Formula, Space group, System, Method, Remark, Result, observed
Ag3SeH, Pm-3m, -, DFT-LDA, -, formation energy 0.05 eV/atom, -
monoclinic Pb₅SiC₄, "Cm, #8", -, PET-MAD-S 1.6 (machine-learned potential), -, formation energy 0.68 eV/atom, -
rhombohedral CoRhZr₂, "R3̄m, #166", -, PBEsol+DMFT, -, largest lasting moment of a d shell in the paramagnet 0.579 μB; largest instantaneous moment of a d shell 1.519 μB; mass enhancement of the quasiparticles 1.522, -
cubic PtFe, "Pm3̄m, #221", -, r2SCAN+SOC, not the ground state, net magnetic moment 1.81 μB/atom, "PtFe (L1_0, P4/mmm): saturation moment per atom 1.7 μB (approximate value, magnetometry)"
chalcopyrite CuBSe2, I-42d, -3% biaxial strain in the (001) plane, HSE06 hybrid DFT, -, "calculated smallest direct gap 2.685 eV; median energy of the optical transitions 6.338 eV; energy relative to the unstrained cell 14.51 meV/atom; mean in-plane stress, positive in tension -4.521 GPa", -
Sc2CrAuC, Cmmm, spins parallel, DFT (PBEsol), -, volume 15.3 Å³/atom, -
monoclinic Li₄SiGeS₆, "Cm, #8", -1.5% (001) biaxial strain, vdW-DF-cx, -, calculated smallest direct gap 1.167 eV, -
CuFe2IO6, R3, -, DFT (PBEsol), not the ground state, formation energy -0.69 eV/atom, -
SrTa2O6, P-31m, +1.2% biaxial strain in the (10-10) plane, GLLB-SC, doubtful, hole mass (harmonic mean over directions) 1.578 m_e, -
CoNiAs, F-43m, -, HSE06 hybrid DFT, -, density of states within about 0.2 eV of the Fermi level 0.373 states/eV per atom; mean Fermi velocity 6.225 10⁵ m/s, -
tetragonal PtRu₇, "P4/mmm, #123", -, DFT-LDA, doubtful, refractive index at 589 nm 3.321, -
tetragonal LaGeBi₂, "P4/mmm, #123", -, r2SCAN meta-GGA, -, bulk modulus 59 GPa, -
orthorhombic Au₅Mn, "Amm2, #38", -, SOGGA, -, net magnetic moment 0.00 μB/atom, -
tetragonal MgC₂, "P4₂/mnm, #136", -, r2SCANh, -, calculated band gap 3.65 eV, -
tetragonal Al₃Ru₄Nb, "P4/mmm, #123", -, HSE06 hybrid DFT, -, elastic constant C33 444.1 GPa; elastic constant C44 101.8 GPa; Poisson's ratio (Hill average) 0.278; longitudinal speed of sound in a polycrystal 6.839 km/s; transverse speed of sound in a polycrystal 3.794 km/s; elastic Debye temperature 525.3 K, -
orthorhombic AlMn₃B₄, "Pmmm, #47", +2% (001) biaxial strain, DFT-LDA, -, density of states within about 0.2 eV of the Fermi level 0.540 states/eV per atom; spin polarisation near the Fermi level 25.93 %; largest spin moment on one atom 1.391 μB; magnetocrystalline anisotropy (positive for an easy axis) 0.013 meV/atom; magnetocrystalline anisotropy per volume (positive for an easy axis) 0.255 MJ/m³; orbital moment of the most magnetic element -0.002 μB, -
Cs5AuO2Te, P4/mmm, -, SCAN+rVV10, -, calculated band gap 1.25 eV, -
post-aragonite CaCO₃, "Pmmn, #59", at p = 8 GPa, PET-MAD-S 1.6 (machine-learned potential), -, volume 9.7 Å³/atom, "CaCO3 (R-3c) at ambient pressure: volume 12.25 Å³/atom (297 K, diffraction)"
WTaCo3Ir, R3m, -, HSE12, -, density of states within about 0.2 eV of the Fermi level 0.410 states/eV per atom, -
Sr4Ni3Sb, Pmm2, -, HISS+SOC, -, calculated band gap 0.00 eV, -
tetragonal Al₅Ni₂Ti, "I4/mmm, #139", -, PET-OMat-S (machine-learned potential), -, bulk modulus 124 GPa, -
rhombohedral Ta₅C₃P₂, "R3̄m, #166", -, r2SCAN+SOC, -, density of states within about 0.2 eV of the Fermi level 0.255 states/eV per atom, -
monoclinic Ga₅MgPt₄, "Cm, #8", "uniaxial [001] strain of +2%, laterally clamped", MS-B86bl, -, density of states within about 0.2 eV of the Fermi level 0.263 states/eV per atom, -
orthorhombic Ni₂Fe₂Cr₃, "Imm2, #44", at p = 15 GPa, r2SCAN meta-GGA, doubtful, density of states within about 0.2 eV of the Fermi level 0.982 states/eV per atom; spin polarisation near the Fermi level -12.01 %; largest spin moment on one atom 2.437 μB, -